First-principles data

## Na4TeO5 (space group P-1)
DFT (PBEsol) results
a-axis lattice constant: 5.706 Å
lattice parameter b: 5.739 Å
lattice parameter c: 8.534 Å
calculated density: 4.029 g/cm^3
average nearest-neighbor distance: 2.094 Å
experimental value: a = 5.563, b = 5.714, c = 8.462 Å (on the paper's own axes)

## AuAlSb4O12 (space group P2/m), +1.6% biaxial strain in the (010) plane
DFT (PBE) results
a-axis lattice constant: 4.645 Å
lattice parameter b: 9.209 Å
lattice parameter c: 5.331 Å
calculated density: 6.575 g/cm^3
average nearest-neighbor distance: 2.034 Å
distance from oxygen to the closest atom in its first coordination shell: 1.971 Å

## matlockite-type BaFBr (space group P4/nmm, No. 129), uniaxial [110] strain of +1.2%
DFT (PBEsol) results
a-axis lattice constant: 4.481 Å
lattice parameter c: 7.328 Å
calculated density: 5.332 g/cm^3
average nearest-neighbor distance: 2.881 Å
distance from fluorine to the closest atom in its first coordination shell: 2.644 Å
maximum first-shell F–neighbour separation r$_{max}$: 2.644 Å
experimental value: unstrained BaFBr (tetragonal, P4/nmm): density 4.96 g/cm³; unstrained BaFBr (PbFCl type, P4/nmm): a = 4.508, c = 7.441 Å (single crystal, X-ray diffraction)

## trigonal Al$_{3}$B$_{3}$N$_{4}$P$_{2}$ (space group P3m1, No. 156)
rev-vdW-DF2 results
a-axis lattice constant: 2.944 Å
lattice parameter c: 21.28 Å
calculated density: 2.405 g/cm^3
average nearest-neighbor distance: 1.815 Å

## rhombohedral La$_{2}$NiZnS$_{6}$ (space group R$\bar{3}$, No. 148), under 2 GPa pressure
DFT (PBE) results
a-axis lattice constant: 6.876 Å
lattice parameter c: 14.30 Å
calculated density: 5.055 g/cm^3
average nearest-neighbor distance: 2.432 Å
distance from lanthanum to the closest atom in its first coordination shell: 2.858 Å
maximum first-shell La–neighbour separation r$_{max}$: 3.598 Å

## hexagonal EuRh$_{6}$GeSi$_{3}$ (space group P$\bar{6}$m2, No. 187)
PBE+U results
a-axis lattice constant: 7.112 Å
lattice parameter c: 3.827 Å

## tetragonal NbAg (space group P4/nmm, No. 129), (001) biaxial strain, ε = -1%
DFT (r2SCAN) results
a-axis lattice constant: 3.388 Å
lattice parameter c: 6.183 Å
calculated density: 9.395 g/cm^3
average nearest-neighbor distance: 2.778 Å
distance from silver to the closest atom in its first coordination shell: 2.803 Å
maximum first-shell Ag–neighbour separation r$_{max}$: 3.388 Å

## Co3Sn3Si (space group Cm), -1% biaxial strain in the (001) plane
DFT (r2SCAN) results
a-axis lattice constant: 12.06 Å
lattice parameter b: 3.760 Å
lattice parameter c: 5.468 Å
calculated density: 8.060 g/cm^3
average nearest-neighbor distance: 2.387 Å
distance from cobalt to the closest atom in its first coordination shell: 2.263 Å

## hexagonal Na$_{2}$ZrWS$_{4}$ (space group P$\bar{6}$m2, No. 187), (11$\bar{2}$0) biaxial strain, ε = +1%
DFT (PBE) results
a-axis lattice constant: 3.540 Å
lattice parameter c: 14.28 Å
calculated density: 4.866 g/cm^3
average nearest-neighbor distance: 2.598 Å
distance from zirconium to the closest atom in its first coordination shell: 2.604 Å
maximum first-shell Zr–neighbour separation r$_{max}$: 2.617 Å

## monoclinic Cs$_{2}$HfS$_{3}$ (space group P2$_{1}$/m, No. 11), uniaxial [001] strain of -1.5%
DFT (PBEsol) results
a-axis lattice constant: 8.301 Å
lattice parameter b: 3.866 Å
lattice parameter c: 10.65 Å
calculated density: 5.289 g/cm^3
average nearest-neighbor distance: 2.754 Å
distance from hafnium to the closest atom in its first coordination shell: 2.386 Å

## gamma-nickel(II) orthosilicate, (111) biaxial strain, ε = -1.2%
DFT (PBEsol) results
a-axis lattice constant: 7.990 Å
calculated density: 5.457 g/cm^3
average nearest-neighbor distance: 1.767 Å
distance from silicon to the closest atom in its first coordination shell: 1.661 Å
maximum first-shell Si–neighbour separation r$_{max}$: 1.663 Å
out-of-plane strain ε$_{⊥}$ for the (111) orientation: 1.220 %
experimental value: Ni2SiO4 (spinel, Fd-3m): a = 8.02 Å (high-pressure form); unstrained Ni2SiO4 (spinel, Fd-3m): density 5.35 g/cm³

## WCu5 (space group P6322), at 9 GPa
DFT (r2SCAN) results
a-axis lattice constant: 4.407 Å
lattice parameter c: 8.443 Å
calculated density: 11.73 g/cm^3
average nearest-neighbor distance: 2.527 Å
distance from tungsten to the closest atom in its first coordination shell: 2.545 Å
maximum first-shell W–neighbour separation r$_{max}$: 2.577 Å

## monoclinic HCrO$_{2}$ (space group Pm, No. 6), uniaxial [001] strain of -1.2%
DFT (PBEsol) results
a-axis lattice constant: 4.673 Å
lattice parameter b: 2.984 Å
lattice parameter c: 5.004 Å
calculated density: 4.266 g/cm^3
average nearest-neighbor distance: 1.387 Å
distance from chromium to the closest atom in its first coordination shell: 1.973 Å
experimental value: unstrained HCrO2 (bracewellite, Pnma): density 4.47 g/cm³ (single crystal)

## rhombohedral LaYScAlO$_{6}$ (space group R3, No. 146)
DFT (r2SCAN) results
a-axis lattice constant: 5.530 Å
lattice parameter c: 13.34 Å
calculated density: 5.581 g/cm^3
average nearest-neighbor distance: 2.010 Å
distance from oxygen to the closest atom in its first coordination shell: 1.907 Å
maximum first-shell O–neighbour separation r$_{max}$: 2.271 Å

## cubic Li$_{2}$InSn (space group Fm$\bar{3}$m, No. 225), under 4 GPa pressure
DFT (PBEsol) results
a-axis lattice constant: 6.542 Å
calculated density: 5.869 g/cm^3
average nearest-neighbor distance: 2.833 Å
distance from lithium to the closest atom in its first coordination shell: 2.833 Å
maximum first-shell Li–neighbour separation r$_{max}$: 2.833 Å
dilatation ΔV/V: -8.078 %

## monoclinic GaAl$_{3}$PSb$_{2}$As (space group Pm, No. 6)
DFT (r2SCAN) results
a-axis lattice constant: 6.811 Å
lattice parameter b: 4.132 Å
lattice parameter c: 7.170 Å
calculated density: 4.116 g/cm^3
average nearest-neighbor distance: 2.474 Å
lattice angle β of the conventional cell: 90.06 °

## orthorhombic Mg$_{3}$ZnO$_{4}$ (space group Pmmm, No. 47), uniaxial [100] strain of -3%
DFT (PBEsol) results
a-axis lattice constant: 2.903 Å
lattice parameter b: 4.266 Å
lattice parameter c: 5.995 Å
calculated density: 4.525 g/cm^3
average nearest-neighbor distance: 2.080 Å
distance from zinc to the closest atom in its first coordination shell: 2.111 Å

## rhombohedral Al$_{2}$PAs (space group R3m, No. 160)
DFT (PBEsol) results
a-axis lattice constant: 3.942 Å
lattice parameter c: 19.32 Å
calculated density: 3.064 g/cm^3
average nearest-neighbor distance: 2.393 Å
distance from arsenic to the closest atom in its first coordination shell: 2.433 Å
maximum first-shell As–neighbour separation r$_{max}$: 2.456 Å

## monoclinic Si$_{2}$GeP$_{4}$ (space group P2$_{1}$/m, No. 11)
DFT (PBE) results
a-axis lattice constant: 9.783 Å
lattice parameter b: 3.728 Å
lattice parameter c: 9.930 Å
calculated density: 2.661 g/cm^3
average nearest-neighbor distance: 2.272 Å
lattice angle β of the conventional cell: 119.4 °

## rhombohedral InAlO$_{3}$ (space group R3m, No. 160)
DFT (PBEsol) results
a-axis lattice constant: 3.246 Å
lattice parameter c: 17.96 Å
calculated density: 5.768 g/cm^3
average nearest-neighbor distance: 1.939 Å

## stannite copper zinc tin sulfide, uniaxial [001] strain of -0.8%
DFT (r2SCAN) results
a-axis lattice constant: 5.419 Å
lattice parameter c: 10.77 Å
calculated density: 4.615 g/cm^3
average nearest-neighbor distance: 2.318 Å
distance from sulfur to the closest atom in its first coordination shell: 2.294 Å
maximum first-shell S–neighbour separation r$_{max}$: 2.437 Å
experimental value: unstrained Cu2ZnSnS4 (kesterite, I-42m): a = 5.427, c = 10.848 Å (powder, X-ray diffraction), density 4.54 g/cm³ (powder, measured density, not X-ray, direct density measurement)

## ZnGeN2 (space group Ima2)
DFT (r2SCAN) results
a-axis lattice constant: 5.518 Å
lattice parameter b: 7.400 Å
lattice parameter c: 5.255 Å
calculated density: 5.139 g/cm^3
average nearest-neighbor distance: 1.854 Å
shortest interatomic distance involving Zn: 1.926 Å

## orthorhombic ScSr$_{2}$TaO$_{6}$ (space group Pmm2, No. 25), uniaxial [100] strain of +0.5%
DFT (PBE) results
a-axis lattice constant: 4.087 Å
lattice parameter b: 8.218 Å
lattice parameter c: 4.071 Å
calculated density: 6.037 g/cm^3
average nearest-neighbor distance: 2.139 Å
distance from tantalum to the closest atom in its first coordination shell: 1.957 Å

## orthorhombic IrPtGe$_{2}$ (space group Pmc2$_{1}$, No. 26), (010) biaxial strain, ε = -1.2%
DFT (PBE) results
a-axis lattice constant: 3.680 Å
lattice parameter b: 6.356 Å
lattice parameter c: 5.538 Å
calculated density: 13.66 g/cm^3
average nearest-neighbor distance: 2.486 Å
distance from germanium to the closest atom in its first coordination shell: 2.483 Å